Calculated properties

r²SCAN predicts that V3Cr2C2N3 [R3m] has an atomic volume of 9.0 Å^3/atom.

HSE06 predicts that YSn$_3$N$_4$ [P6$_3$/mmc] has a DOS within ~0.4 eV of E$_F$ of 0.066 states/eV per atom.

HSE06 predicts that Zn2AlNS2 [Cmc21] has a CBM effective mass of 0.23 m_0.

MACE-MPA-0 (machine-learned potential) predicts that Sc2PtCoGa4 [Amm2] has a lowest q = 0 optical phonon frequency ν$_{opt}$ (minus sign if imaginary) of 85.82 1/cm.

LDA predicts that MnRhCoGe [F$\bar{4}$3m] (+1% uniaxial strain along [111]) has a total magnetic moment per atom of 1.25 μB per atom. Experimentally, MnRhCoGe (LiMgPdSn-type (Y-type) cubic Heusler, F-43m) has a saturation moment per atom of 1.225 μB (5 K, vibrating sample magnetometry up to 50 kOe).

r2SCAN+rVV10 predicts that Sr$_3$In$_2$O$_6$ [I4/mmm] has a calculated energy gap of 1.41 eV.

r2SCANh gives ordered Mg$_{0.8}$Zn$_{0.2}$Se$_{0.2}$Te$_{0.8}$ [R3m] a calculated energy gap of 2.63 eV.

r²SCAN gives CrWN$_2$ [Pmm2] (+1.6% biaxial strain in the (001) plane) a unit-cell parameter a of 2.800 Å, a b of 2.832 Å, a c-axis lattice parameter of 4.759 Å, a density ρ of 11.61 g/cm3, an average nearest-neighbor distance of 2.121 Å and a shortest W–neighbor distance in the first coordination shell of 2.116 Å.

PET-OMAD-S+D3(BJ) (machine-learned potential) predicts that C$_{16}$H$_6$Cl$_2$N$_4$ [P2$_1$/c] (at 1 GPa) (remark: without LO-TO splitting) has a maximum zone-center phonon frequency (no LO-TO splitting) of 3109 1/cm.

PBEsol predicts that Pt$_2$PdNi$_3$ [P3m1] has a compression modulus of 237 GPa.

PBEsol predicts that Fe2CoPd3Ni2 [R3m] has a unit-cell parameter a of 2.617 Å, a c-axis lattice parameter of 50.29 Å, a density ρ of 10.14 g/cm3 and an average nearest-neighbor distance of 2.510 Å.

TM gives ordered Ti$_{0.5}$Hf$_{0.5}$N [R$\bar{3}$m] (at 4 GPa) a DOS within ~0.2 eV of E$_F$ of 0.387 states/eV per atom and a mean magnitude of the group velocity on the Fermi surface of 6.603 10⁵ m/s.

LDA gives ordered WReS$_{3.5}$Te$_{0.5}$ [Pm] a DOS within ~0.4 eV of E$_F$ of 0.441 states/eV per atom.

Stillinger-Weber (force field) gives Cd3STe2 [Imm2] (-3% biaxial strain in the (001) plane) an atomic volume of 29.7 Å^3/atom.

AM05 gives Zn$_4$Ag$_3$ [I4/mmm] a DOS within ~0.2 eV of E$_F$ of 0.221 states/eV per atom.

RPA@r2SCAN predicts that TaMoCN [P3m1] has a formation energy per atom of -0.47 eV atom⁻¹.

PBEsol gives ordered Ge$_{0.6}$Sn$_{0.4}$S$_{0.6}$Te$_{0.4}$ [Cm] (remark: doubtful: the gap is so narrow that the bands may be inverted) a hole effective mass (harmonic mean over directions) of 0.257 m_0.

N12 gives Sn5STe4 [R-3m] (at 8 GPa) an atomic volume of 25.9 Å^3/atom.

BEEF-vdW gives Pb2SBr2 [R-3m] a lowest q = 0 optical phonon frequency ν$_{opt}$ (minus sign if imaginary) of 34.86 1/cm.

r²SCAN predicts that SrAg$_2$Sn$_2$ [P4/nmm] has an atomic volume of 25.5 Å^3/atom. Experiment gives SrAg2Sn2 (I4/mmm) a volume of 25.58 Å³/atom (diffraction).

r²SCAN gives Ga$_3$PAsSb [P3m1] an atomic volume of 23.9 Å^3/atom.

PBEsol predicts that K3TaSeTe3 [R3m] has a calculated direct gap E$_g$,dir of 1.246 eV.

MVS predicts that Co$_2$HfSi$_2$ [I4/mmm] (+1% uniaxial strain along [110]) has a DOS within ~0.2 eV of E$_F$ of 0.570 states/eV per atom.

N12 predicts that V$_3$MoC$_4$ [I4/mmm] has a DOS within ~0.4 eV of E$_F$ of 0.616 states/eV per atom.

r²SCAN gives silica [P6$_3$22] (-1.6% uniaxial strain along [0001]) a hole effective mass (harmonic mean over directions) of 1.645 m_0, a strain-induced change in total energy of 2.975 meV atom⁻¹ and a uniaxial stress (tension positive) of -3.666 GPa.

DD-r2SCANH gives Mg$_3$CrO$_6$ [R3] a photon energy at which the absorption coefficient reaches 10 μm⁻¹ of 1.856 eV, a 589 nm reflectivity of 37.62 %, a refractive index at a wavelength of 589 nm of 3.337, an absorption index k at 589 nm of 1.609, a refractive index at a wavelength of 193 nm of 1.368 and an absorption index k at 193 nm of 1.726.

SevenNet-0+D3(BJ) (machine-learned potential) predicts that HfPtO4 [Cmmm] (started as Cmmm) (remark: without LO-TO splitting) has a maximum zone-center phonon frequency (no LO-TO splitting) of 759 1/cm.

SCAN gives Cu$_4$Al$_2$InBS$_8$ [C2] (-1% biaxial strain in the (001) plane) a hole effective mass (harmonic mean over directions) of 0.929 m_0.

r²SCAN predicts that Ba3Y4O9 [R3] has a CBM effective mass of 0.66 m_0.

HSE06+D3 predicts that thionyl chloride [P2$_1$/c] (at 1 GPa) has a calculated energy gap of 5.05 eV.

PET-OMat-S (machine-learned potential) predicts that Sc$_3$Ir$_4$Zn [R$\bar{3}$m] has a lowest q = 0 optical phonon frequency ν$_{opt}$ (minus sign if imaginary) of 81.48 1/cm.

r²SCAN gives Cs$_2$PF$_6$ [Fm$\bar{3}$m] a density ρ of 3.788 g/cm3, an average nearest-neighbor distance of 2.105 Å, a unit-cell parameter a of 8.964 Å and a mean bond length between the P site and its 6 nearest neighbours of 1.792 Å.